{"compound": "intermetallic Y2PtCu", "space_group": "#38", "method": "DFT-r2SCAN", "formation energy from the elements [eV/atom]": -0.85}
{"compound": "SrAl2SnO6 (strontium aluminum tin oxide)", "space_group": "#146", "method": "DFT-r2SCAN", "electron effective mass [m₀]": 0.40}
{"compound": "In7N2P4As", "space_group": "R3m", "system": "-2.25% uniaxial strain along [11-20]", "method": "DFT-PBEsol", "cell volume per atom [Å³ per atom]": 22.6}
{"compound": "BaAl2TiO6", "space_group": "R-3", "method": "rigid-ion Morse (force field)", "wavenumber of the lowest-lying optical phonon at the Brillouin zone centre (negative if imaginary) [1/cm]": 77.40}
{"compound": "Cd2SnSiAs4", "space_group": "#82", "method": "DFT-HSE06", "electron effective mass [m₀]": 0.06}
{"compound": "aluminum orthovanadate", "space_group": "#216", "method": "SCAN", "formation energy from the elements [eV/atom]": -2.87}
{"compound": "MgZnCd2Te4 (magnesium zinc cadmium telluride)", "space_group": "#8", "system": "-1.5% (010) biaxial strain", "method": "DFT-PBEsol", "remark": "without LO-TO splitting", "highest Γ-point phonon frequency [1/cm]": 263}
{"compound": "intermetallic HfTiNbAu", "space_group": "#99", "method": "DFT-r2SCAN", "room-temperature resistivity [μΩ-cm]": 29.1}
{"compound": "Ta2Si3C5", "space_group": "#156", "method": "DFT-HSE06", "wavenumber of the lowest-lying optical phonon at the Brillouin zone centre (negative if imaginary) [1/cm]": 58.63}
{"compound": "Ca5MgSSe5", "space_group": "#8", "method": "DFT-PBEsol", "cell volume per atom [Å³ per atom]": 24.0}
{"compound": "Cs2Li2SeTe", "space_group": "P4mm", "method": "PET-MAD-S 1.6 (machine-learned potential)", "bulk modulus B0 [GPa]": 19}
{"compound": "RhGa2", "space_group": "I4/mcm", "method": "MS-B86bl", "cell volume per atom [Å³ per atom]": 16.1}
{"compound": "rock salt mercury oxide", "space_group": "#225", "method": "DFT (LDA)", "cell volume per atom [Å³ per atom]": 13.7, "measured": "HgO (Imm2): volume 16.13 Å³/atom (diffraction)"}
{"compound": "CsTaOBrCl3", "space_group": "#1", "method": "HSE06+D3(BJ)", "calculated band-gap energy [eV]": 3.77}
{"compound": "L11 PtCu", "space_group": "#166", "method": "MS2", "formation energy from the elements [eV/atom]": -0.16}
{"compound": "In2GaTe2Se", "space_group": "#164", "system": "-1.5% (11-20) biaxial strain", "method": "DFT-PBEsol", "cell volume per atom [Å³ per atom]": 25.6}
{"compound": "Ni2PdSi2 (nickel palladium silicide)", "space_group": "#127", "method": "DFT-r2SCAN", "D_calc [g/cm3]": 7.817, "mean distance to the closest neighbouring atom [Å]": 2.379, "a-axis lattice constant [Å]": 6.540, "c-axis length [Å]": 2.781, "average Ni-site bond length (13 nearest neighbors) [Å]": 2.606}
{"compound": "NbCdCl4", "space_group": "C2/m", "method": "rVV10", "wavenumber of the lowest-lying optical phonon at the Brillouin zone centre (negative if imaginary) [1/cm]": 28.94}
{"compound": "Be3CdTe4", "space_group": "P-43m", "method": "DFT-r2SCAN", "cell volume per atom [Å³ per atom]": 25.6}
{"compound": "Hf2Zr3NbN6 (hafnium zirconium niobium nitride)", "space_group": "#187", "method": "PET-OMAD-S (machine-learned potential)", "remark": "without LO-TO splitting", "highest Γ-point phonon frequency [1/cm]": 635}
{"compound": "intermetallic Mg9InGa2", "space_group": "#123", "method": "DFT-HSE06", "electronic density of states near the Fermi level (within about 0.4 eV) [states/eV per atom]": 0.332}
{"compound": "ordered Zn0.75Cd0.25Te", "space_group": "#38", "method": "bond-order (force field)", "ΔE_mix vs. P42/mnm ZnTe and P42/mnm CdTe [meV per atom]": 12.41}
{"compound": "Ti3Al5", "space_group": "Pmm2", "method": "DFT-PBEsol", "D_calc [g/cm3]": 3.599, "mean distance to the closest neighbouring atom [Å]": 2.767, "a-axis lattice constant [Å]": 3.819, "length of lattice vector b [Å]": 5.934, "c-axis length [Å]": 5.671, "average Ti-site bond length (12 nearest neighbors) [Å]": 2.825}
{"compound": "AuNi2Si", "space_group": "I4/mcm", "method": "MACE-MPA-0 (machine-learned potential)", "formation energy from the elements [eV/atom]": -0.20}
{"compound": "Co3RhO8", "space_group": "R-3m", "method": "rVV10", "remark": "doubtful", "formation energy from the elements [eV/atom]": -0.95}
{"compound": "intermetallic IrPdCuGa", "space_group": "#216", "system": "under 10 GPa", "method": "optB88-vdW", "wavenumber of the lowest-lying optical phonon at the Brillouin zone centre (negative if imaginary) [1/cm]": 154.7}
{"compound": "ErScO2 (erbium scandium oxide)", "space_group": "#166", "method": "DFT-PBEsol", "cell volume per atom [Å³ per atom]": 16.2}
{"compound": "Hf4CuGeC2", "space_group": "#187", "method": "PET-OMAD-S (machine-learned potential)", "C44 [GPa]": 66.96, "νH": 0.284}
{"compound": "Zn3Ag", "space_group": "Cmmm", "method": "DFT (LDA)", "cell volume per atom [Å³ per atom]": 14.1}
{"compound": "RhPt5", "space_group": "Cmmm", "system": "+1.5% biaxial strain in the (010) plane", "method": "DFT-HSE06", "remark": "without LO-TO splitting", "highest Γ-point phonon frequency [1/cm]": 196}
{"compound": "BaFe2C2 (barium iron carbide)", "space_group": "#139", "method": "LAK", "electronic density of states near the Fermi level (within about 0.2 eV) [states/eV per atom]": 0.625}
{"compound": "6H-carborundum", "space_group": "#186", "system": "+3% biaxial strain parallel to (11-20), zero out-of-plane strain", "method": "DFT-r2SCAN", "static εr": 10.3, "measured": "unstrained SiC (6H, P63mc): static permittivity 9.7 (298 K)"}